{"formula": "WSe3", "sg": "P4/nmm", "xc": "PET-OMAD-S (machine-learned potential)", "remark": "without LO-TO splitting", "highest optical phonon frequency at Γ [cm-1]": 329}
{"formula": "SnS", "sg": "P4/nmm", "xc": "DFT-LDA", "remark": "without LO-TO splitting", "highest optical phonon frequency at Γ [cm-1]": 211}
{"formula": "Al2FeLaO6", "sg": "I-42m, tetragonal", "xc": "DFT (PBEsol)", "remark": "not the ground state; without LO-TO splitting", "highest optical phonon frequency at Γ [cm-1]": 770}
{"formula": "alpha-gallia", "case": "-2% biaxial strain in the (0001) plane", "measured": "Ga2O3 (corundum, R-3c): highest zone-centre phonon = 686.7 cm⁻¹ (film, Raman scattering)", "xc": "PET-OMat-S (machine-learned potential)", "remark": "without LO-TO splitting", "highest optical phonon frequency at Γ [cm-1]": 663}
{"formula": "ZrS2 (zirconium(IV) sulfide)", "case": "two-dimensional (2D) nanosheet", "xc": "DFT (PBE)", "remark": "without LO-TO splitting", "highest optical phonon frequency at Γ [cm-1]": 337}
{"formula": "Zn2AgCa", "sg": "Fm-3m, cubic", "xc": "MACE-MPA-0 (machine-learned potential)", "remark": "without LO-TO splitting", "highest optical phonon frequency at Γ [cm-1]": 202}
{"formula": "AlGaInN3", "sg": "P3m1, trigonal", "xc": "PET-OMAD-S+D3(BJ) (machine-learned potential)", "remark": "without LO-TO splitting", "highest optical phonon frequency at Γ [cm-1]": 797}
{"formula": "rock-salt ScN", "sg": "Fm-3m", "case": "-3% biaxial strain in the (001) plane", "measured": "ScN (Fm-3m): highest zone-centre phonon = 340.7 cm⁻¹ (film, spectroscopic ellipsometry)", "xc": "DFT (PBE)", "remark": "without LO-TO splitting", "highest optical phonon frequency at Γ [cm-1]": 387}
{"formula": "NbAlSr3O7", "sg": "I4mm, tetragonal", "xc": "MACE-MPA-0 (machine-learned potential)", "remark": "without LO-TO splitting", "highest optical phonon frequency at Γ [cm-1]": 723}
{"formula": "NbMoCN", "sg": "P3m1", "xc": "MACE-MPA-0 (machine-learned potential)", "remark": "without LO-TO splitting", "highest optical phonon frequency at Γ [cm-1]": 497}
{"formula": "TaPBr", "case": "two-dimensional (2D) nanosheet", "xc": "MACE-MPA-0 (machine-learned potential)", "remark": "without LO-TO splitting", "highest optical phonon frequency at Γ [cm-1]": 317}
{"formula": "ordered Sn0.5Si0.5C", "sg": "P-6m2, hexagonal", "xc": "DFT-LDA", "remark": "without LO-TO splitting", "highest optical phonon frequency at Γ [cm-1]": 912}
{"formula": "ordered CdSe0.5Te0.5", "sg": "R3m, rhombohedral", "xc": "vdW-DF2", "remark": "without LO-TO splitting", "highest optical phonon frequency at Γ [cm-1]": 155}
{"formula": "ordered Cd0.5Zn0.5S0.5Se0.5", "sg": "P3m1, trigonal", "case": "+1.2% uniaxial strain along [0001]", "xc": "Stillinger-Weber (force field)", "remark": "without LO-TO splitting", "highest optical phonon frequency at Γ [cm-1]": 423}
{"formula": "ordered CdSe0.2Te0.8", "sg": "R3m, rhombohedral", "xc": "MACE-MPA-0 (machine-learned potential)", "remark": "without LO-TO splitting", "highest optical phonon frequency at Γ [cm-1]": 173}
{"formula": "PdLi2Se2", "sg": "Immm, orthorhombic", "xc": "SevenNet-l3i5 (machine-learned potential)", "remark": "without LO-TO splitting", "highest optical phonon frequency at Γ [cm-1]": 417}